DFT results

Calculations on Ga2AlInO6 (Cm) with PBEsol+D3(BJ) (remark: doubtful: it includes the strain energy of another functional's geometry) yield an E_mix (ref. GaAlO3 and GaInO3, both Cm) of -11.34 meV atom⁻¹.
With r2SCAN, we obtain for HfNi4P2 (P4_2/mnm, #136) a density of 9.487 g cm⁻³, an average nearest-neighbor distance of 2.290 Å, an a-axis lattice constant of 6.864 Å, a unit-cell edge length c of 3.531 Å and an average distance from P to its 6 nearest neighbors of 2.242 Å.
Calculations on GeSeS (Ima2, #46) with PBE+D3(BJ) yield a cell volume per atom of 26.9 Å³/atom.
With HSEsol, we obtain for the (11-20) surface of SnSi2CGe2 (P3m1) (5.7 Å film) (remark: doubtful: the cell's symmetry or starting geometry may have kept it from a lower structure) a calculated electronic band gap of 0.00 eV.
Calculations on K2AgBi (Cmcm, #63) with PBE yield a cell volume per atom of 37.1 Å³/atom. When K2AgBi (C2221) is measured, the volume is 35.01 Å³/atom (diffraction).
Calculations on the Cu_{Ni} defect (site 1 of 2) in CoNi3Si8 (P4/mmm, #123) (1 in 12) with PBE yield a DOS near EF (about ±0.4 eV) of 0.262 states/eV per atom.
With r2SCAN, we obtain for the Se_{Sb} defect in In2PSb (R3m, #160) (1 in 7) an a-axis lattice constant of 4.406 Å, a unit-cell edge length c of 21.58 Å, an average nearest-neighbor distance at the 4-coordinate dopant site of 2.757 Å and a relative variation of the volume per atom of -0.308 %.
With PBE, we obtain for a (110)-oriented surface of Ni2ZnCu (Fm-3m, #225) (8.0 Å film) a workfunction of 4.78 eV.
Calculations on the neutral V_{N} defect (next to 6 Hf) in Hf2Zr2CN3 (P-6m2, #187) (32-atom cell) with r2SCAN yield a DOS near EF (about ±0.4 eV) of 0.253 states/eV per atom.
With TPSS, we obtain for a (101)-oriented surface of Hf2N2O (I4/mmm, #139) (3.7 Å film) an ionisation energy of 5.15 eV.
Calculations on PdSeS (P2_1/c, #14) with PET-OMAD-S (machine-learned potential) yield a cell volume per atom of 20.1 Å³/atom.
Calculations on the neutral V_{Bi} defect in cubic Li3Bi (32-atom cell, Li-rich) with MACE-MPA-0+D3(BJ) (machine-learned potential) yield an E_f of 0.87 eV.
With r2SCAN, we obtain for Al substituting for Ge in WMoGe2Si2 (Cmmm) (1 in 12) a substitutional energy of -0.73 eV.
With HSE06, we obtain for the neutral V_{Si} defect in LuScSi2O7 (C2, #5) (33-atom cell) a calculated max. energy gap near EF of 3.195 eV, a calculated energy gap between occupied and unoccupied states of 2.671 eV, a cell spin magnetic moment of 4 Bohr magnetons and a max. atomic spin moment ms of 0.905 Bohr magnetons.
With PBEsol, we obtain for In4SbAs2P (P-42m, #111) a cell volume per atom of 29.0 Å³/atom.
With HSE06, we obtain for a (110)-oriented surface of Cu4OSe (P-43m, #215) (6.6 Å film) a calculated electronic band gap of 1.65 eV.
Calculations on TiMo2WFe8 (P3m1, #156) with EAM (force field) yield a cell volume per atom of 13.1 Å³/atom.
With r2SCAN, we obtain for the Bi_{Ge} defect (next to 1 Ge and 3 Si) in SiGe (Cm, #8) (1 in 18) an a-axis lattice constant of 13.08 Å, a unit-cell parameter b of 3.943 Å, a unit-cell edge length c of 5.593 Å, an average nearest-neighbor distance at the 4-coordinate dopant site of 2.662 Å and a relative variation of the volume per atom of 1.744 %.
Calculations on a (100)-oriented surface of NaTaO3 (Cmcm, #63) (3.6 Å film) with PBEsol yield an ionisation energy of 6.52 eV.
With PBE, we obtain for a (0001)-oriented surface of hexagonal close-packed Ni (10.0 Å film) (remark: doubtful: it includes the strain energy of another functional's geometry) an E_surf of 1.83 J m-2. Measurements on Ni (Fm-3m) find a mean surface energy of 1.94 J/m² (at melting point, in vacuum, zero creep).
Calculations on the neutral Ga_{i} defect in InGa3As2Sb2 (Pm, #6) (32-atom cell, from the pure elements) with PBE+D3(BJ) (remark: doubtful: it includes the strain energy of another functional's geometry) yield an E_f of 1.01 eV.
Calculations on the (11-20) surface of BaMg2P2 (P-3m1) (13.2 Å film) with r2SCAN (remark: doubtful: it includes the strain energy of another functional's geometry) yield an E_surf of 0.81 J m-2.
With PBEsol, we obtain for a (010)-oriented surface of RbYCdAs2 (Cmc2_1, #36) (15.0 Å film) an average nearest-neighbor distance of 2.816 Å, a slab thickness between the outermost nuclei of 13.70 Å and a minimum atomic pair distance r_min of 2.616 Å.
Calculations on a 2D sheet of In2TeSe (R3m, #160) (3 layers) with PBE+D3(BJ) yield an average nearest-neighbor distance of 2.747 Å, a distance between the outermost atomic planes of 22.47 Å and an average interlayer spacing of 8.499 Å.
Calculations on a (11-20)-oriented surface of YAlO3 (R-3c, #167) (10.6 Å film) with r2SCAN yield an electron affinity of 2.03 eV.
Calculations on a (110)-oriented surface of FeCo (Pm-3m, #221) (9.9 Å film) with PBEsol yield a DOS near EF (about ±0.2 eV) of 0.679 states/eV per atom, a spin polarisation near the Fermi level of -54.77 % and a max. atomic spin moment ms of 2.837 Bohr magnetons.
Calculations on Hf2ZrTiO8 (I-4, #82) with WC (remark: doubtful: it includes the strain energy of another functional's geometry) yield an E_mix (ref. HfZrO4 and HfTiO4, both I41/a) of 3.557 meV atom⁻¹.
Calculations on a neutral In interstitial in CuInS2 (P63/mmc) (32-atom cell, from the pure elements) with RPBE (remark: doubtful) yield an E_f of 0.33 eV.
With PBEsol, we obtain for InAl2BP4 (P3m1, #156) an E_f of -0.17 eV atom⁻¹.
Calculations on a (11-20)-oriented surface of MgCdS2 (P3m1, #156) (4.1 Å film) with r2SCAN yield an electron affinity of 3.31 eV.
Calculations on vanadium incorporated on the tungsten sublattice in a sheet of WS2 (14.3% V) with PBEsol yield a distance between the outermost atomic planes of 3.131 Å, an average nearest-neighbor distance at the 6-coordinate dopant site of 2.344 Å and an areal strain based on area per atom of 0.217 %.
Calculations on the (110) surface of MoCrB2 (I41md) (6.4 Å film) with SevenNet-0 (machine-learned potential) yield an E_surf of 2.49 J m-2.